Computed values

At the r2SCAN+rVV10 level, SrBe2N2 (space group P-3m1) shows a theoretical Eg^dir of 2.29 eV.

According to r2SCAN+rVV10, Tl₂Hg₃Se₄ (space group No. 13) has a mean atomic volume of 28.6 Å^3/atom. Experiment gives Tl2Hg3Se4 (C2/c) a volume of 27.26 Å³/atom (293 K, diffraction).

According to r2SCAN, C14 Laves phase TiFe₂ (ISPIN = 1) has a formation energy per atom of 0.12 eV per atom. In experiments on TiFe2 (P63/mmc), the formation enthalpy is -87.4 kJ/mol, or -0.302 eV/atom.

At the r2SCAN+rVV10 level, Cs₂NaAuF₆ (space group No. 123) shows a theoretical density of 5.60 g/cm^3, a formation energy with respect to competing phases of 27 meV atom⁻¹ and a cohesive energy Ec of 3.53 eV per atom.